Q: What does PBEsol give for TaMo4Se10 [P1] (at 4.5 GPa)?
A: The average DOS within approximately ±0.4 eV of the Fermi level is 0.312 states/eV per atom.

Q: What does r²SCAN+rVV10 give for VMnSe5 [P21/m]?
A: The ⟨d_NN⟩ (V site, 8-fold coordination) is 2.613 Å.

Q: What does EAM (force field) give for Fe3Pt2PdNi6 [Pmm2]?
A: The Hill-averaged shear modulus G_H is 55.94 GPa, the Young's modulus E in the Hill approximation is 151.8 GPa, the Poisson's ratio (Voigt–Reuss–Hill average) is 0.357, the longitudinal acoustic velocity (polycrystalline average) is 4.593 km/s, the polycrystalline transverse sound velocity is 2.165 km/s and the elastic Debye temperature θ_D is 318.8 K.

Q: What does r2SCAN give for InGaN2 [P-3m1] (remark: doubtful)?
A: The harmonic mean of the directional hole effective masses is 0.677 m_e.

Q: What does MVS give for YPt7 [Fm-3m] (remark: doubtful)?
A: The average DOS within approximately ±0.2 eV of the Fermi level is 0.905 states/eV per atom.

Task: estimate the r²SCAN+D3(BJ) result for C2Cl4N3Sb [Cmcm] (remark: doubtful).
Answer: harmonic mean of the directional hole effective masses 2.309 m_e

Q: What does optB88-vdW give for ZrGeSi2O8 [P3]?
A: The conduction-band effective mass is 0.95 m_e.

Measurements on FeCl2 (R-3m) find a saturation moment per atom of 1.467 μB (single crystal, in a saturating field, 4.2 K, saturation magnetisation above the metamagnetic transition).
Q: What does optB88-vdW give for FeCl2 [R-3m]?
A: The net magnetic moment μ is 1.33 μ_B/atom.

Q: What does PET-OMat-S (machine-learned potential) give for Sc2OsAu [P4/mmm]?
A: The C44 is 59.42 GPa, the Poisson's ratio (Voigt–Reuss–Hill average) is 0.305, the longitudinal acoustic velocity (polycrystalline average) is 4.206 km/s, the polycrystalline transverse sound velocity is 2.229 km/s and the elastic Debye temperature θ_D is 281.8 K.

Q: What does AM05 give for Pb3HgTe4 [P1] (remark: doubtful: it includes the strain energy of another functional's geometry)?
A: The formation energy per atom is -0.29 eV atom⁻¹.

Q: What does OFR2 give for PbMgSe2 [Pmc21] (remark: doubtful: it includes the strain energy of another functional's geometry)?
A: The formation energy per atom is -0.85 eV atom⁻¹.

Task: estimate the r2SCAN result for Ca2Ir4InGe3 [P-4m2] (-3.6% uniaxial strain along [001]).
Answer: cell volume per atom 18.6 Å³ per atom

Task: estimate the r2SCAN result for C4H9NO4Se [Pc] (at 4 GPa).
Answer: calculated minimum vertical band gap 3.983 eV

Q: What does HSE06 give for PbGeO3 [Pmmn]?
A: The conduction-band effective mass is 0.42 m_e.

Task: estimate the r²SCAN+D3(BJ) result for Mo3Pt5 [Cmmm].
Answer: average DOS within approximately ±0.2 eV of the Fermi level 1.007 states/eV per atom and ΔE relative to P4/mmm 116.3 meV atom⁻¹

Task: estimate the PBEsol result for CuNi2InSb [P3m1].
Answer: cell volume per atom 15.6 Å³ per atom

Task: estimate the MACE-MPA-0 (machine-learned potential) result for W3FeCo4 [I4/mmm].
Answer: Hill-averaged shear modulus G_H 104.1 GPa, Young's modulus E in the Hill approximation 272.9 GPa, highest Γ-point phonon frequency of the simulation cell 232.1 cm⁻¹, Poisson's ratio (Voigt–Reuss–Hill average) 0.311, longitudinal acoustic velocity (polycrystalline average) 5.202 km/s and polycrystalline transverse sound velocity 2.723 km/s

Task: estimate the r2SCAN result for AgCuIn [P-6m2] (at 6 GPa).
Answer: volume change -5.175 %

Q: What does WC give for zinc-blende BeS (-0.75% biaxial strain in the (111) plane)?
A: The energy difference ΔE with respect to the unstrained lattice is 1.363 meV atom⁻¹, the mean in-plane stress (negative in compression) is -1.786 GPa and the harmonic mean of the directional hole effective masses is 0.462 m_e.

Q: What does PBEsol give for Co6HfGe4 [P-6m2]?
A: The C33 is 299.7 GPa, the C44 is 105.8 GPa, the Poisson's ratio (Voigt–Reuss–Hill average) is 0.318, the longitudinal acoustic velocity (polycrystalline average) is 5.707 km/s, the polycrystalline transverse sound velocity is 2.948 km/s and the elastic Debye temperature θ_D is 423.6 K.

Task: estimate the r2SCAN result for LiIrNiGa [F-43m].
Answer: cell volume per atom 12.1 Å³ per atom

Q: What does GW (G0W0 from r²SCAN) give for SnSi5N8 [Pm] (+2.25% shear strain between [010] and [001])?
A: The photon energy at which the absorption coefficient reaches 10 μm⁻¹ is 6.143 eV, the reflectivity at 589 nm is 10.70 %, the optical constant n at 589 nm is 1.972, the extinction coefficient k at 589 nm is 0.000, the optical constant n at 193 nm is 2.366 and the extinction coefficient k at 193 nm is 0.207.

As measured, BP (F-43m) has a volume of 11.68 Å³/atom (diffraction).
Q: What does r2SCAN give for wurtzite BP?
A: The cell volume per atom is 11.6 Å³ per atom.

Q: What does LDA give for Zn2SnAs3 [Cm] (Imm2 order)?
A: The average DOS within approximately ±0.4 eV of the Fermi level is 0.396 states/eV per atom.